DFT results

As measured, Cr2F5 (C2/c) has a volume of 12.85 Å³/atom (diffraction).
Task: estimate the DFT-r2SCAN result for Cr2F5 [C2/c].
Answer: volume 12.7 Å³ per atom